Benchmark for YbCu3Fe4O12 (Im-3)

### Volume
| source | value | notes |
|---|---|---|
| r²SCAN+U | 9.95 Å³/atom | calculated |
| experiment | 9.75 Å³/atom | 300 K, diffraction |